Relaxed structures from a DFT study of interstitial P in CdTe (F-43m)

They can include metastable forms and reference structures, such as a clean host or a free molecule. Learned potentials proposed many of the starting structures, and made any amorphous part.

A periodic cell (Cd64PTe64, charge -1), relaxed in r2SCAN+rVV10:
129
Lattice="-13.0339 0 13.0339 0 13.0339 13.0339 -13.0339 13.0339 0" pbc="T T T"
Cd -3.337 3.33 0.057
Cd -6.473 6.423 0.059
Cd -0.367 0.521 0.362
Cd -6.571 9.796 3.229
Cd -9.805 12.992 3.188
Cd -6.587 3.272 3.321
Cd -0.056 3.327 3.333
Cd -3.296 6.547 3.296
Cd -3.554 0.133 3.553
Te -11.422 11.396 4.847
Te -4.916 4.893 4.915
Te -8.16 8.135 4.877
Te -14.702 14.708 4.958
Cd -0.059 6.421 6.473
Cd -6.534 6.546 6.534
Cd -9.776 9.796 6.486
Cd -13.047 13.014 6.495
Cd -9.747 16.218 6.475
Cd -9.802 3.244 6.575
Cd -3.322 3.271 6.586
Cd -3.228 9.795 6.571
Te -11.405 8.159 8.123
Te -14.681 11.396 8.138
Te -8.13 11.401 8.13
Te -11.401 14.63 8.127
Te -8.158 4.898 8.158
Te -4.876 8.134 8.16
Te -17.981 14.642 8.178
Te -14.688 17.89 8.178
Cd -6.476 16.216 9.747
Cd -9.729 19.452 9.729
Cd -6.576 3.243 9.801
Cd -13.027 3.346 9.75
Cd -9.771 6.56 9.77
Cd -13.041 9.774 9.765
Cd -6.486 9.796 9.775
Cd -16.323 13.017 9.779
Cd -9.769 13.016 9.767
Cd -3.188 12.99 9.805
Cd -13.018 16.269 9.77
Cd -16.304 19.529 9.819
Te -14.603 21.168 11.294
Te -11.408 4.944 11.408
Te -14.677 8.146 11.401
Te -8.124 8.16 11.405
Te -17.961 11.381 11.391
Te -11.405 11.39 11.405
Te -4.847 11.395 11.423
Te -14.666 14.637 11.394
Te -8.128 14.628 11.4
Te -21.244 14.657 11.424
Te -17.947 17.886 11.41
Te -11.397 17.892 11.397
Te -12.637 24.127 12.635
Cd -9.751 3.347 13.028
Cd -16.32 9.779 13.025
Cd -9.766 9.774 13.04
Cd -19.582 13.034 13.031
Cd -13.037 13.027 13.039
Cd -6.496 13.013 13.047
Cd -16.275 16.295 13.031
Cd -9.771 16.268 13.017
Cd -19.499 19.591 13.04
Cd -13.008 19.605 13.007
Cd -16.066 22.899 12.992
Cd -13.056 6.539 13.055
Te -21.234 11.358 14.578
Te -17.912 14.642 14.645
Te -14.632 17.928 14.633
Te -17.817 21.215 14.587
Te -11.293 21.166 14.602
Te -14.694 4.921 14.694
Te -17.94 8.145 14.67
Te -11.402 8.146 14.677
Te -14.664 11.38 14.664
Te -8.139 11.395 14.681
Te -11.393 14.638 14.668
Te -4.958 14.709 14.702
Te -8.177 17.889 14.687
Te -21.135 17.963 14.664
Te -24.395 14.844 14.767
Te -14.979 24.591 14.978
Cd -12.986 22.903 16.06
Cd -19.494 22.765 16.231
Cd -13.025 9.779 16.32
Cd -16.295 13.02 16.296
Cd -9.779 13.018 16.325
Cd -19.535 16.288 16.273
Cd -13.031 16.294 16.276
Cd -22.803 19.547 16.301
Cd -9.818 19.528 16.304
Cd -16.267 19.568 16.267
Te -14.585 21.221 17.811
Te -14.668 8.145 17.941
Te -17.912 11.357 17.913
Te -21.16 14.604 17.857
Te -14.644 14.641 17.913
Te -24.407 17.899 17.933
Te -17.883 17.906 17.886
Te -11.412 17.887 17.948
Te -21.129 21.156 17.888
Te -11.39 11.381 17.962
Te -8.177 14.644 17.981
Te -18.064 24.379 18.065
Cd -19.525 13.029 19.524
Cd -16.272 16.286 19.536
Cd -19.53 19.511 19.529
Cd -13.043 19.594 19.495
Cd -16.23 22.765 19.491
Cd -13.03 13.033 19.582
Cd -22.758 22.761 19.555
Cd -19.675 26.02 19.675
Te -24.36 20.97 21.023
Te -21.128 17.819 21.129
Te -14.662 17.963 21.134
Te -17.887 21.157 21.128
Te -14.576 11.357 21.235
Te -17.856 14.602 21.161
Te -11.425 14.656 21.242
Te -21.272 24.417 21.27
Cd -25.796 22.739 22.684
Cd -16.301 19.546 22.801
Cd -19.554 22.764 22.754
Cd -23.002 26.023 23.002
P -23.903 23.9 23.906
Te -14.771 14.848 24.395
Te -17.935 17.901 24.405
Te -21.021 20.97 24.357
Cd -22.68 22.737 25.797

A periodic cell (Cd27PTe27, charge -1), relaxed in r2SCAN+rVV10 with forces of up to 0.13 eV/Å left:
55
Lattice="9.7754 0 -9.7754 0 9.7754 -9.7754 9.7754 9.7754 0" pbc="T T T"
Te 17.999 17.73 -18.018
Te 11.337 11.233 -17.788
Te 14.687 14.638 -17.759
Cd 16.403 19.42 -16.405
Cd 13.047 9.674 -16.167
Cd 16.347 13 -16.193
Te 8.351 11.233 -14.855
Te 14.786 17.765 -14.8
Te 11.539 7.923 -14.569
Te 14.691 11.337 -14.602
Te 11.415 14.622 -14.616
Te 18.05 14.558 -14.614
Cd 6.616 6.456 -13.065
Cd 9.865 9.649 -13.077
Cd 6.727 12.731 -13.136
Cd 3.538 9.654 -13.05
Cd 13.061 12.993 -12.986
Cd 9.774 16.277 -12.989
P 5.442 10.882 -11.948
Te 8.003 8.284 -11.45
Te 8.153 14.526 -11.461
Te 11.505 17.891 -11.453
Te 14.684 8.036 -11.391
Te 11.42 11.319 -11.401
Te 17.971 11.344 -11.402
Te 14.715 14.634 -11.405
Te 11.086 5.146 -11.245
Cd 6.563 3.22 -9.776
Cd 3.281 6.479 -9.757
Cd 13.076 9.721 -9.765
Cd 6.303 10.007 -9.799
Cd 9.788 12.982 -9.764
Cd 6.489 16.107 -9.805
Cd 9.823 19.461 -9.821
Cd 9.522 6.829 -9.699
Cd 12.616 3.527 -9.274
Te 8.154 4.895 -8.166
Te 4.881 8.179 -8.171
Te 14.727 11.331 -8.153
Te 11.393 8.169 -8.104
Te 8.12 11.377 -8.134
Te 11.478 14.548 -8.138
Cd 6.506 6.53 -6.576
Cd 3.343 3.191 -6.454
Cd 9.811 3.314 -6.549
Cd 0.083 6.449 -6.507
Cd 12.978 6.507 -6.49
Cd 9.786 9.822 -6.469
Te 5.083 4.793 -4.944
Te 8.168 8.095 -4.903
Te 11.504 11.28 -4.847
Cd 0.188 3.195 -3.165
Cd 6.559 9.692 -3.222
Cd 3.385 6.186 -3.124
Te 3.831 2.996 -1.926

A periodic cell (Cd64PTe64, charge +1), relaxed in r2SCAN+rVV10:
129
Lattice="-13.0339 0 13.0339 0 13.0339 13.0339 -13.0339 13.0339 0" pbc="T T T"
Cd -3.262 0.015 3.267
Cd -3.274 6.544 3.267
Cd -6.648 9.799 3.394
Te -11.456 11.541 4.843
Te -4.828 4.808 4.862
Te -8.265 7.866 4.945
Te -14.672 14.711 4.866
Cd -6.45 6.315 6.546
Cd -0.014 6.534 6.522
Cd -3.273 9.765 6.535
Cd -13.068 13.145 6.531
Cd -16.274 16.268 6.566
Cd -9.609 10.821 6.698
P -9.007 8.475 7.307
Te -11.365 7.853 8.042
Te -4.974 8.147 8.101
Te -14.62 11.393 8.105
Te -17.891 14.589 8.147
Te -8.13 4.742 8.167
Te -11.423 14.747 8.162
Te -14.698 17.966 8.16
Te -7.85 12.001 8.446
Cd -12.909 9.79 9.651
Cd -6.598 9.802 9.709
Cd -16.278 6.582 9.798
Cd -3.336 6.553 9.763
Cd -0.027 9.772 9.77
Cd -16.262 12.975 9.79
Cd -3.282 13.025 9.802
Cd -19.525 16.173 9.804
Cd -13.076 16.352 9.792
Cd -9.795 19.57 9.786
Cd -9.753 6.305 9.854
Cd -9.825 13.33 9.983
Te -8.202 8.143 11.33
Te -14.576 8.208 11.352
Te -17.91 11.364 11.421
Te -11.356 11.401 11.351
Te -4.903 11.373 11.397
Te -21.182 14.589 11.439
Te -14.67 14.657 11.393
Te -17.949 17.9 11.382
Te -11.419 17.948 11.424
Te -14.717 21.196 11.39
Te -11.44 4.803 11.477
Te -8.088 14.841 11.555
Cd -13.035 0.012 13.038
Cd -16.29 3.278 13.045
Cd -13.036 6.542 13.027
Cd -6.534 6.551 12.962
Cd -16.291 9.728 13.048
Cd -9.769 9.764 13.028
Cd -13.061 12.979 12.977
Cd -6.5 13.025 13.015
Cd -16.318 16.282 13.013
Cd -13.106 19.559 13
Cd -19.535 6.583 13.055
Cd -19.542 12.973 13.068
Cd -22.765 16.262 13.061
Cd -9.808 16.404 13.139
Cd -16.269 22.859 13.065
Te -8.144 11.4 14.638
Te -11.414 14.607 14.604
Te -14.688 17.903 14.646
Te -21.17 17.964 14.634
Te -17.94 21.193 14.615
Te -11.445 21.176 14.631
Te -14.68 4.938 14.656
Te -11.405 8.155 14.659
Te -21.228 11.393 14.709
Te -14.672 11.385 14.658
Te -24.468 14.706 14.661
Te -17.938 14.655 14.659
Te -4.878 14.657 14.653
Te -8.105 17.976 14.72
Te -14.628 24.45 14.707
Te -17.987 8.208 14.763
Cd -13.122 16.155 16.204
Cd -9.992 19.403 16.216
Cd -16.334 19.556 16.232
Cd -13.045 3.327 16.287
Cd -9.774 6.531 16.285
Cd -13.037 9.773 16.294
Cd -6.525 9.771 16.27
Cd -16.348 12.983 16.268
Cd -9.796 13.007 16.263
Cd -22.8 13.143 16.266
Cd -19.538 16.348 16.254
Cd -6.517 16.251 16.295
Cd -13.026 22.77 16.307
Te -14.675 8.159 17.928
Te -11.411 11.395 17.919
Te -14.722 14.61 17.915
Te -8.146 14.611 17.895
Te -21.171 14.747 17.909
Te -11.453 17.716 17.877
Te -17.91 17.943 17.915
Te -24.44 17.953 17.926
Te -21.179 21.186 17.915
Te -14.702 21.176 17.888
Te -17.918 24.423 17.9
Te -17.975 11.405 17.973
Cd -13.122 19.394 19.336
Cd -9.781 9.771 19.547
Cd -13.067 13.004 19.532
Cd -19.35 13.329 19.504
Cd -16.194 16.398 19.524
Cd -19.548 19.567 19.538
Cd -19.548 26.039 19.539
Cd -9.767 16.186 19.566
Cd -22.801 16.357 19.567
Cd -16.309 22.816 19.551
Te -14.693 11.402 21.188
Te -11.439 14.611 21.185
Te -17.778 14.836 21.244
Te -21.169 17.962 21.199
Te -14.616 17.971 21.229
Te -24.449 21.188 21.184
Te -17.922 21.189 21.18
Te -21.189 24.434 21.175
Cd -13.037 16.25 22.816
Cd -19.525 16.371 22.838
Cd -19.561 22.819 22.803
Cd -22.826 26.041 22.816
Te -21.185 21.191 24.444
Te -24.466 24.426 24.446
Te -14.68 14.658 24.458
Te -17.889 17.995 24.478
Cd -22.819 22.816 26.055

A periodic cell (Cd27PTe27, charge +1), relaxed in r2SCAN+rVV10 with forces of up to 0.14 eV/Å left:
55
Lattice="9.7754 0 -9.7754 0 9.7754 -9.7754 9.7754 9.7754 0" pbc="T T T"
Te 18.01 17.893 -18.026
Te 11.376 11.324 -17.904
Te 14.64 14.573 -17.917
P 9.12 9.069 -15.644
Te 11.502 8.096 -14.767
Te 14.691 11.373 -14.682
Te 8.162 11.469 -14.725
Te 17.927 14.565 -14.672
Te 11.429 14.653 -14.685
Te 14.662 17.871 -14.687
Cd 13.078 13.044 -13.084
Cd 16.346 16.288 -13.1
Cd 9.755 9.745 -12.941
Te 11.446 11.387 -11.46
Te 17.923 11.362 -11.451
Te 14.699 14.654 -11.46
Te 11.457 17.89 -11.461
Te 11.395 4.798 -11.398
Te 8.152 8.082 -11.402
Te 14.677 8.119 -11.429
Te 4.897 11.361 -11.415
Te 8.196 14.651 -11.414
Cd 3.315 6.518 -9.825
Cd 9.805 6.481 -9.784
Cd 13.034 9.742 -9.807
Cd 6.565 9.768 -9.801
Cd 3.234 12.934 -9.761
Cd 9.808 12.987 -9.809
Cd 16.324 13.034 -9.844
Cd 6.435 16.165 -9.801
Te 8.145 4.867 -8.191
Te 4.942 8.12 -8.203
Te 11.426 8.109 -8.182
Te 8.186 11.372 -8.178
Te 14.673 11.397 -8.218
Te 11.463 14.616 -8.219
Cd 9.828 3.318 -6.582
Cd 6.55 6.517 -6.554
Cd 13.042 6.497 -6.551
Cd 9.805 9.746 -6.556
Cd 3.36 9.777 -6.591
Cd 16.178 9.762 -6.54
Cd 6.541 12.973 -6.549
Cd 13.044 12.993 -6.547
Cd 9.794 16.084 -6.537
Te 4.891 4.87 -4.944
Te 8.174 8.117 -4.927
Te 11.429 11.36 -4.929
Cd 9.805 6.523 -3.295
Cd 6.542 9.737 -3.308
Cd 13.063 9.763 -3.301
Cd 9.801 12.963 -3.286
Cd 6.449 3.319 -3.197
Cd 3.281 6.392 -3.196
Cd 9.843 9.78 -0.117

A periodic cell (Cd64PTe64, charge +3), relaxed in r2SCAN+rVV10:
129
Lattice="-13.0339 0 13.0339 0 13.0339 13.0339 -13.0339 13.0339 0" pbc="T T T"
Cd -0.026 0.054 0.047
Cd -9.804 9.815 0.032
Cd -0.068 3.304 3.317
Cd -9.819 6.548 3.291
Cd -13.051 9.781 3.282
Cd -6.629 9.915 3.347
Cd -9.823 13.092 3.285
Te -8.165 8.162 4.905
Te -11.407 11.406 4.892
Te -14.676 14.61 4.895
Te -4.702 5.017 5.019
P -2.197 5.434 5.453
Cd -9.814 3.302 6.527
Cd -13.056 6.539 6.532
Cd -16.301 9.773 6.53
Cd -13.037 12.976 6.54
Cd -6.508 13.051 6.55
Cd -6.573 6.645 6.625
Cd -9.808 9.792 6.55
Cd -3.322 9.792 6.588
Cd -16.425 15.849 6.639
Te -14.785 18.036 7.945
Te -8.163 4.918 8.143
Te -11.369 14.632 8.099
Te -11.431 8.163 8.161
Te -4.956 8.24 8.229
Te -14.686 11.405 8.169
Te -8.165 11.425 8.15
Te -18.103 14.583 8.335
Cd -9.803 0.047 9.807
Cd -13.047 3.283 9.766
Cd -9.803 6.554 9.781
Cd -3.347 6.621 9.815
Cd -19.546 9.803 9.779
Cd -13.041 9.793 9.789
Cd -16.281 13.005 9.819
Cd -9.767 13.022 9.817
Cd -3.288 13.05 9.771
Cd -6.523 16.299 9.788
Cd -6.624 3.365 9.89
Cd -6.606 9.867 9.876
Cd -0.083 9.905 9.892
Cd -12.798 16.124 9.929
Te -11.404 4.89 11.395
Te -8.169 8.142 11.436
Te -14.693 8.165 11.402
Te -17.958 11.446 11.43
Te -11.42 11.409 11.433
Te -4.883 11.427 11.436
Te -14.689 14.708 11.403
Te -8.154 14.679 11.424
Te -17.904 17.949 11.425
Te -11.394 17.986 11.434
Te -14.674 21.181 11.421
Te -21.234 14.696 11.463
Cd -13.043 6.533 12.955
Cd -16.298 9.819 12.982
Cd -6.55 13.024 13.041
Cd -13.028 13.067 13.038
Cd -9.826 3.289 13.086
Cd -6.513 6.55 13.062
Cd -9.784 9.782 13.052
Cd -3.285 9.778 13.063
Cd -19.578 13.082 13.063
Cd -16.296 16.334 13.081
Cd -9.764 16.294 13.066
Cd -13.062 19.583 13.087
Te -14.664 4.865 14.6
Te -18.097 8.332 14.592
Te -4.831 14.636 14.638
Te -11.396 8.075 14.66
Te -14.709 11.432 14.671
Te -8.166 11.41 14.691
Te -21.237 11.475 14.677
Te -24.501 14.724 14.724
Te -17.919 14.681 14.669
Te -11.409 14.68 14.685
Te -21.162 17.92 14.663
Te -14.668 17.942 14.694
Te -8.135 17.981 14.695
Te -17.93 21.192 14.694
Te -11.411 21.2 14.678
Te -14.661 24.429 14.663
Cd -16.365 6.657 15.815
Cd -12.767 10.02 16.046
Cd -6.592 16.157 16.123
Cd -6.527 9.785 16.306
Cd -16.307 13.096 16.329
Cd -9.757 13.076 16.305
Cd -19.536 16.314 16.308
Cd -13.041 16.318 16.308
Cd -22.727 19.56 16.301
Cd -16.302 19.572 16.32
Cd -16.314 25.994 16.29
Te -17.897 11.419 17.944
Te -21.151 14.654 17.921
Te -14.671 14.701 17.936
Te -24.371 17.885 17.915
Te -17.927 17.936 17.934
Te -11.427 17.945 17.934
Te -14.673 21.195 17.939
Te -14.758 7.921 18.029
Te -11.395 11.439 17.983
Te -8.121 14.719 17.962
Te -21.176 21.193 17.955
Te -17.941 24.435 17.951
Cd -6.558 12.997 19.552
Cd -13.067 13.099 19.575
Cd -22.715 16.276 19.579
Cd -16.306 16.323 19.567
Cd -19.531 19.565 19.565
Cd -25.578 19.666 19.629
Cd -22.755 22.844 19.569
Te -14.677 11.417 21.165
Te -17.929 14.686 21.192
Te -11.405 14.685 21.184
Te -21.168 17.947 21.201
Te -14.673 17.937 21.189
Te -17.935 21.202 21.197
Te -21.204 24.473 21.228
Te -24.365 21.351 21.361
Cd -22.742 19.57 22.848
Cd -16.304 19.566 22.792
Te -14.659 14.656 24.413
Te -17.937 17.95 24.434
Te -21.192 21.243 24.464
Te -24.449 24.504 24.497
Cd -16.317 16.276 25.978
Cd -19.581 19.567 26.018

A periodic cell (Cd27PTe27, charge +3), relaxed in r2SCAN+rVV10 with forces of up to 0.20 eV/Å left:
55
Lattice="9.7754 0 -9.7754 0 9.7754 -9.7754 9.7754 9.7754 0" pbc="T T T"
Te 11.256 11.457 -18.133
Te 14.553 14.577 -17.852
Te 17.787 17.79 -17.774
Cd 12.94 9.844 -16.345
Cd 16.242 13.015 -16.242
Cd 9.708 6.453 -16.068
Te 11.381 8.197 -14.689
Te 8.209 11.442 -14.675
Te 11.398 14.698 -14.659
Te 14.69 17.886 -14.693
Te 14.615 11.383 -14.633
Te 17.847 14.574 -14.553
Cd 6.538 6.565 -12.981
Cd 13.06 6.663 -13.045
Cd 9.81 9.816 -13.012
Cd 16.337 9.85 -12.956
Cd 13.037 13.083 -13.044
Te 11.429 5.028 -11.432
Te 8.156 8.205 -11.427
Te 14.695 8.208 -11.378
Te 11.424 11.45 -11.423
Te 4.948 11.462 -11.404
Te 8.119 14.692 -11.388
Te 14.648 14.701 -11.41
Te 11.387 18.151 -11.382
Te 18.108 11.485 -11.285
P 9.751 0.138 -9.787
Cd 9.796 6.636 -9.798
Cd 6.582 9.825 -9.79
Cd 13.021 9.826 -9.799
Cd 9.779 12.954 -9.765
Cd 9.767 16.407 -9.751
Cd 6.525 3.412 -9.699
Cd 16.078 6.465 -9.703
Cd 3.374 6.58 -9.718
Te 8.154 5.044 -8.159
Te 11.425 8.206 -8.163
Te 14.684 11.447 -8.207
Te 4.888 8.284 -8.148
Te 8.12 11.452 -8.117
Te 11.396 14.694 -8.116
Cd 9.792 9.819 -6.578
Cd 9.687 3.402 -6.532
Cd 12.98 6.566 -6.539
Cd 6.534 6.679 -6.532
Cd 6.429 0.161 -6.423
Cd 3.421 3.258 -6.447
Te 11.41 11.46 -4.956
Te 4.915 5.032 -4.905
Te 8.151 8.279 -4.884
Cd 3.477 0.227 -3.474
Cd 6.459 3.26 -3.403
Cd 9.725 6.58 -3.361
Cd 0.148 3.351 -3.264
Cd 3.256 3.352 -0.141

A periodic cell (Cd27PTe27, charge +3), relaxed in r2SCAN+rVV10 with forces of up to 0.13 eV/Å left:
55
Lattice="9.7754 0 -9.7754 0 9.7754 -9.7754 9.7754 9.7754 0" pbc="T T T"
Te 18.035 17.606 -18.016
Te 11.309 11.352 -17.874
Te 14.578 14.593 -17.902
Cd 9.871 6.531 -15.853
Te 14.744 11.449 -14.74
Te 11.4 14.662 -14.663
Te 14.687 17.889 -14.691
Te 11.53 8.26 -14.619
Te 17.898 14.596 -14.583
Te 8.18 11.528 -14.54
Cd 13.141 13.1 -13.14
Cd 6.513 6.527 -12.99
Cd 12.956 6.503 -12.95
Cd 9.719 9.717 -13.02
Cd 9.731 3.21 -12.912
Te 11.594 11.273 -11.606
Te 14.628 8.257 -11.531
Te 11.481 17.98 -11.471
Te 11.358 4.869 -11.367
Te 8.139 8.119 -11.387
Te 14.66 14.651 -11.394
Te 4.847 11.389 -11.319
Te 17.879 11.352 -11.299
Te 8.331 14.719 -11.247
Cd 3.284 6.583 -9.866
Cd 9.888 12.522 -9.93
Cd 6.536 3.322 -9.751
Cd 15.847 6.607 -9.786
Cd 6.482 9.703 -9.771
Cd 9.838 19.507 -9.83
Cd 12.908 3.213 -9.74
Cd 9.741 6.503 -9.748
Cd 13.022 9.724 -9.737
P 8.712 15.145 -8.737
Te 11.223 14.681 -8.317
Te 11.387 8.122 -8.159
Te 8.142 11.312 -8.162
Te 14.551 11.509 -8.177
Te 8.115 4.906 -8.108
Te 4.848 8.099 -8.134
Cd 3.337 9.867 -6.575
Cd 6.599 13.076 -6.597
Cd 9.767 3.323 -6.53
Cd 6.505 6.544 -6.508
Cd 12.992 6.536 -6.522
Cd 9.775 9.714 -6.511
Cd 3.239 3.202 -6.321
Cd 6.176 0.449 -6.16
Te 8.13 8.119 -4.871
Te 4.851 4.95 -4.84
Te 11.311 11.381 -4.849
Cd 3.328 0.061 -3.327
Cd 9.885 6.626 -3.314
Cd 6.586 9.872 -3.327
Cd 6.355 3.24 -3.191

A periodic cell (Cd27PTe27, atomic moments summing to 0.5 μB), relaxed in r2SCAN+rVV10 with forces of up to 0.11 eV/Å left:
55
Lattice="9.7754 0 -9.7754 0 9.7754 -9.7754 9.7754 9.7754 0" pbc="T T T"
Te 17.925 17.885 -17.958
Te 11.402 11.406 -17.918
Te 14.705 14.584 -17.933
Cd 13.041 16.206 -16.37
Cd 9.791 13.055 -16.282
Te 14.892 17.727 -14.943
Te 11.378 8.124 -14.69
Te 8.152 11.395 -14.692
Te 14.647 11.362 -14.669
Te 11.411 14.648 -14.664
Te 17.954 14.583 -14.694
Cd 9.754 9.761 -13.052
Cd 16.315 16.201 -13.061
Cd 13.026 13.014 -13.037
P 13.163 17.571 -12.797
Te 11.363 4.904 -11.424
Te 8.102 8.123 -11.448
Te 14.659 8.095 -11.413
Te 11.395 11.358 -11.422
Te 17.895 11.393 -11.444
Te 8.122 14.562 -11.376
Te 14.675 14.599 -11.399
Te 5.059 11.64 -11.243
Te 11.061 17.646 -11.121
Cd 9.723 6.537 -9.788
Cd 13.03 9.741 -9.793
Cd 6.53 9.753 -9.767
Cd 9.772 12.962 -9.756
Cd 16.293 13.009 -9.777
Cd 6.515 16.25 -9.789
Cd 9.698 0.095 -9.725
Cd 12.956 3.342 -9.745
Cd 13.025 16.176 -9.729
Te 8.14 4.861 -8.157
Te 4.846 8.125 -8.193
Te 11.41 8.094 -8.162
Te 14.641 11.38 -8.172
Te 8.196 11.302 -8.099
Te 11.38 14.563 -8.104
Cd 6.586 0.048 -6.617
Cd 6.505 6.532 -6.575
Cd 9.84 9.7 -6.457
Cd 3.245 9.759 -6.531
Cd 6.541 12.961 -6.52
Cd 13.042 12.999 -6.508
Cd 9.765 16.266 -6.536
Te 4.867 4.905 -4.934
Te 8.129 8.095 -4.889
Te 11.431 11.385 -4.862
Cd 6.547 3.325 -3.362
Cd 9.675 6.401 -3.278
Cd 3.237 6.519 -3.281
Cd 6.5 9.738 -3.266
Cd 9.786 13.017 -3.267
Cd 3.43 0.442 -3.093

A periodic cell (Cd27PTe27, atomic moments summing to 0.5 μB), relaxed in r2SCAN+rVV10 with forces of up to 0.12 eV/Å left:
55
Lattice="9.7754 0 -9.7754 0 9.7754 -9.7754 9.7754 9.7754 0" pbc="T T T"
Te 11.415 11.424 -17.959
Te 14.67 14.673 -17.992
Te 17.965 18.005 -18.046
Cd 9.766 6.633 -16.349
Cd 13.054 9.835 -16.305
Cd 16.289 13.097 -16.294
Te 14.759 17.931 -14.802
Te 11.424 8.189 -14.686
Te 8.198 11.446 -14.684
Te 14.678 11.446 -14.672
Te 11.417 14.703 -14.681
Te 17.736 14.933 -14.75
Cd 9.699 3.637 -13.196
Cd 9.813 9.826 -13.043
Cd 13.058 13.101 -13.047
Cd 6.448 6.657 -12.95
Cd 3.607 9.552 -12.876
Te 14.715 8.198 -11.457
Te 17.992 11.546 -11.525
Te 11.432 4.952 -11.437
Te 8.173 8.217 -11.388
Te 4.963 11.439 -11.381
Te 11.425 11.456 -11.414
Te 8.172 14.662 -11.397
Te 14.674 14.691 -11.389
Te 11.468 17.813 -11.31
Cd 9.784 6.554 -9.789
Cd 13.081 9.827 -9.838
Cd 16.344 13.031 -9.844
Cd 3.323 6.495 -9.676
Cd 6.586 9.845 -9.711
Cd 9.841 13.104 -9.745
Te 8.154 4.893 -8.189
Te 11.469 8.159 -8.209
Te 14.722 11.408 -8.198
Te 4.926 8.192 -8.133
Te 8.21 11.455 -8.092
Te 11.43 14.724 -8.11
Cd 6.632 0.065 -6.582
Cd 9.811 3.313 -6.556
Cd 6.42 6.404 -6.564
Cd 13.054 6.517 -6.551
Cd 9.679 9.58 -6.605
Cd 13.101 12.956 -6.567
P 10.946 12.381 -5.436
Te 4.842 4.827 -4.876
Te 8 7.994 -4.921
Te 10.945 10.327 -4.147
Cd 6.566 3.298 -3.28
Cd 3.296 6.584 -3.288
Cd 9.78 6.559 -3.252
Cd 6.593 9.845 -3.296
Cd 0.043 0.094 -0.137
Cd 3.243 3.28 -0.046
Cd 6.534 6.558 -0.036

A periodic cell (Cd64PTe64, charge +2, atomic moments summing to 0.5 μB), relaxed in r2SCAN+rVV10:
129
Lattice="-13.0339 0 13.0339 0 13.0339 13.0339 -13.0339 13.0339 0" pbc="T T T"
P -9.364 10.186 3.637
Te -4.884 4.897 4.852
Te -8.137 8.149 4.87
Te -11.425 11.401 4.921
Te -14.677 14.679 4.859
Cd -6.514 0.006 6.514
Cd -3.26 3.283 6.529
Cd -6.502 13.03 6.531
Cd -6.352 6.433 6.666
Cd -9.797 9.754 6.748
Cd -13.157 13.2 6.667
Te -8.166 4.898 8.136
Te -17.917 14.669 8.139
Te -14.655 17.928 8.144
Te -11.459 8.077 8.179
Te -4.843 8.2 8.182
Te -14.668 11.382 8.15
Te -8.117 11.421 8.185
Te -11.365 14.694 8.176
Cd -6.493 3.282 9.762
Cd -9.764 6.511 9.816
Cd -13.034 9.78 9.804
Cd -6.506 9.778 9.832
Cd -9.778 13.041 9.817
Cd -3.258 13.031 9.771
Cd -16.283 13.062 9.772
Cd -13.035 16.324 9.797
Cd -6.517 16.285 9.767
Cd -16.261 19.55 9.8
Te -11.412 4.879 11.4
Te -14.663 8.132 11.394
Te -8.144 8.142 11.418
Te -17.911 11.387 11.391
Te -11.402 11.398 11.41
Te -4.875 11.416 11.419
Te -21.203 14.683 11.382
Te -14.654 14.665 11.404
Te -8.135 14.666 11.409
Te -17.916 17.927 11.405
Te -11.388 17.932 11.411
Te -14.65 21.198 11.411
Cd -19.38 13.218 12.894
Cd -9.771 3.293 13.033
Cd -13.025 6.526 13.033
Cd -16.247 9.788 13.018
Cd -9.773 9.779 13.046
Cd -3.271 9.767 13.037
Cd -13.025 13.04 13.031
Cd -6.522 13.034 13.043
Cd -0.038 13.004 12.995
Cd -16.259 16.324 13.023
Cd -9.783 16.278 13.027
Cd -13.042 19.545 13.019
Cd -6.538 19.512 12.986
Cd -19.545 19.552 13.04
Te -14.664 4.884 14.644
Te -17.882 8.088 14.59
Te -24.492 14.683 14.607
Te -11.4 8.141 14.66
Te -21.159 11.415 14.65
Te -14.648 11.402 14.659
Te -8.143 11.401 14.664
Te -17.881 14.699 14.7
Te -11.399 14.657 14.661
Te -4.886 14.669 14.658
Te -21.181 17.925 14.664
Te -14.649 17.932 14.674
Te -8.134 17.905 14.651
Te -17.925 21.179 14.666
Te -11.405 21.192 14.66
Te -14.681 24.448 14.663
Cd -19.296 9.777 16.249
Cd -9.818 19.476 16.239
Cd -13.036 3.297 16.289
Cd -16.247 6.523 16.288
Cd -9.773 6.53 16.293
Cd -13.012 9.782 16.287
Cd -6.523 9.775 16.291
Cd -16.237 13.047 16.285
Cd -9.772 13.03 16.287
Cd -3.293 13.032 16.291
Cd -22.851 13.257 16.309
Cd -19.544 16.336 16.292
Cd -13.029 16.282 16.279
Cd -6.524 16.27 16.289
Cd -16.309 19.547 16.283
Cd -13.118 22.773 16.263
Te -14.642 8.146 17.914
Te -17.872 11.431 17.948
Te -11.397 11.406 17.919
Te -14.647 14.671 17.928
Te -8.141 14.653 17.918
Te -24.435 17.924 17.917
Te -17.914 17.925 17.933
Te -11.405 17.908 17.926
Te -21.177 21.177 17.919
Te -14.684 21.169 17.935
Te -17.932 24.438 17.921
Te -21.144 14.686 17.953
Cd -9.772 9.776 19.538
Cd -13.017 13.037 19.542
Cd -16.296 16.284 19.547
Cd -9.768 16.272 19.536
Cd -13.072 19.51 19.525
Cd -26.056 19.556 19.549
Cd -19.553 19.56 19.545
Cd -16.324 22.813 19.544
Cd -16.227 9.78 19.555
Cd -22.805 16.335 19.555
Te -14.642 11.419 21.187
Te -17.918 14.653 21.179
Te -11.399 14.672 21.175
Te -21.166 17.926 21.185
Te -14.672 17.903 21.182
Te -24.432 21.182 21.172
Te -17.916 21.174 21.181
Te -21.177 24.44 21.164
Cd -13.026 9.77 22.793
Cd -9.772 13.033 22.77
Cd -13.035 16.287 22.802
Cd -16.294 19.545 22.8
Cd -22.814 19.551 22.787
Cd -19.552 22.816 22.771
Te -14.668 14.662 24.426
Te -17.914 17.904 24.421
Te -21.163 21.175 24.413
Te -24.435 24.452 24.418
Cd -22.836 22.774 25.98
Cd -16.294 16.288 26.059
